Simulation summary

Crystal	Symmetry	System	Method	Remark	Result	experiment
AgCuHfNi	Pmmm, no. 47	-	r2SCAN+rVV10	-	mean density of states in a window of roughly ±0.2 eV centred on EF 0.559 states/eV per atom; average Fermi velocity 4.804 10⁵ m/s	-
Mg4OTe3	P-43m, no. 215	-	PBEsol	without LO-TO splitting	highest Γ-point phonon frequency 394 1/cm	-
C3N3NbTi5	P4mm, no. 99	-	LDA	-	cell volume per atom 10 Å³/atom	-
Ga2MoTa2V	P-4m2, no. 115	-	PBEsol	-	mean density of states in a window of roughly ±0.2 eV centred on EF 0.398 states/eV per atom	-
Au2CuPd6Zn3	Cmmm, no. 65	under 10 GPa pressure	PET-OMat-S (machine-learned potential)	without LO-TO splitting	highest Γ-point phonon frequency 238 1/cm	-
AlPtSr	P-62m, no. 189	-	HSE06	-	heat of formation -0.8 eV atom⁻¹	-
CuInMg	I4mm, no. 107	-	PBEsol	-	cell volume per atom 18 Å³/atom	-
AsNO	Cc, no. 9	-	HSE06	-	cell volume per atom 15 Å³/atom	-
NiPt3Ta6	Amm2, no. 38	-	HSE06	-	cell volume per atom 17 Å³/atom	-
CaPt3SrZn	R3m, no. 160	under 20 GPa pressure	HSE06	-	softest optical mode frequency at q = 0 (negative if unstable) 89.40 1/cm	-
Cd6PtAg	Amm2	-	LDA	-	mean density of states in a window of roughly ±0.2 eV centred on EF 0.287 states/eV per atom	-
Cu3K3P2	R-3m, no. 166	under 4 GPa pressure	HSE06	-	volume change -10.60 %	-
Ga2MgN4Pb	I-42m, no. 121	-	LDA	-	electron band mass 0.12 m0	-
ordered AlP0.8As0.2	I-4m2, no. 119	under 2 GPa pressure	HSE06	-	calculated VBM–CBM gap 2.2 eV	-
TlPF6	R-3	-	PBEsol	-	heat of formation -2.5 eV atom⁻¹	-
K2ScH5	P4/mmm	-	LDA	-	direction-averaged hole mass mh (harmonic mean) 1.784 m0	-
Cu2Mg3Sc3	P-62m, no. 189	-	PET-OMat-S (machine-learned potential)	-	GH 26.94 GPa; E_Hill 70.11 GPa; stiffness matrix element C11 95.99 GPa; stiffness matrix element C12 49.51 GPa; stiffness matrix element C13 38.72 GPa; stiffness matrix element C33 85.87 GPa	-
NbPt3	Pm-3m, no. 221	-	r2SCAN-L	-	mean density of states in a window of roughly ±0.4 eV centred on EF 1.190 states/eV per atom	-
S2Sn	R-3m, no. 166	-	r2SCAN+rVV10	without LO-TO splitting	highest Γ-point phonon frequency 345 1/cm	S2Sn (P-3m1): highest zone-centre phonon = 339 cm⁻¹ (single crystal, room-temperature far-infrared reflectivity)
C2SSbZr4	P-6m2, no. 187	-	LDA	-	cell volume per atom 16 Å³/atom	-
In3BP3As	R3m	-	LDA	-	mean density of states in a window of roughly ±0.2 eV centred on EF 0.054 states/eV per atom	-
AgCl6CsFrSc	F-43m, no. 216	-	PBEsol	-	cell volume per atom 28 Å³/atom	-
O4TaY	Cmc2_1, no. 36	-	r2SCAN	doubtful	electron band mass 1.60 m0	-
Mn	R-3m, no. 166	(0001)-plane biaxial strain: -2%	r2SCAN	without LO-TO splitting	highest Γ-point phonon frequency 285 1/cm	-
AsCdRb	P4/nmm, no. 129	-	PBEsol	-	heat of formation -0.4 eV atom⁻¹	-
chalcopyrite P2SnZn	-	(100)-plane biaxial strain: +2.4%	PBEsol	without LO-TO splitting	highest Γ-point phonon frequency 338 1/cm	-
ZnIn2Te2Se2	C2	-	PBE0	-	cell volume per atom 31 Å³/atom	-
Ti2NbSi2	P4/mbm	-	HSE06	-	cell volume per atom 15 Å³/atom	-
CuZn5	R32, no. 155	-	PBEsol	-	cell volume per atom 13 Å³/atom	-
O6PRa2Y	Fm-3m, no. 225	-	r2SCAN	-	cell volume per atom 13 Å³/atom	-
MgZnO2	P4/mmm	+1.5% uniaxial strain along [110]	r2SCAN	-	lattice constant a 3.016 Å; length of lattice vector c 4.216 Å; theoretical density 5.268 g cm⁻³; ⟨dNN⟩ 2.108 Å; minimum distance from O to its nearest neighbors 2.108 Å; longest O–neighbour distance in the first coordination sphere 2.154 Å	-
2H-S2W	-	under 2 GPa pressure	rev-vdW-DF2	without LO-TO splitting	highest Γ-point phonon frequency 437 1/cm	S2W (P63/mmc) at ambient pressure: highest zone-centre phonon = 438.3 cm⁻¹ (powder, 300 K, infrared reflectance)